First-principles data

FrPdH$_2$ [Cmcm, No. 63] by r2SCAN-L -> volume 23 Å³/atom
GaZrCN [R3m] by OFR2 -> volume 13 Å³/atom
Si [C2/m, No. 12], +1% [100] uniaxial strain by r2SCAN -> volume 21 Å³/atom; vs observed: unstrained Si (Fd-3m): volume 20.02 Å³/atom (300 K, diffraction)
Ni3Zn [P4/mmm] by PBEsol -> volume 11 Å³/atom
MgSnGe$_2$O$_6$ [R3, No. 146] by LDA (remark: doubtful: it relaxed to a cell whose proportions differ from the given one's by over 8%) -> volume 13 Å³/atom
ZrCu4Al [F-43m] by PET-MAD-S 1.6 (machine-learned potential) -> volume 14 Å³/atom
ordered Hf$_{0.5}$Ti$_{1.5}$SiC$_3$ [P3m1, No. 156] by PET-MAD-S 1.6+D3(BJ) (machine-learned potential) -> volume 12 Å³/atom
SiGe [I213] by PBEsol -> volume 19 Å³/atom
CaAg$_4$Zn$_2$ [I4/mmm, No. 139] by WC -> volume 18 Å³/atom
NiCu$_3$ [Pmmm, No. 47] by AM05 -> volume 11 Å³/atom
Ti$_3$Nb$_2$AlRu$_6$ [C2/m, No. 12] by HSE06 -> volume 15 Å³/atom
PdPtNi$_2$GeSi [P4mm, No. 99], -2.4% [110] uniaxial strain by PBEsol -> volume 13 Å³/atom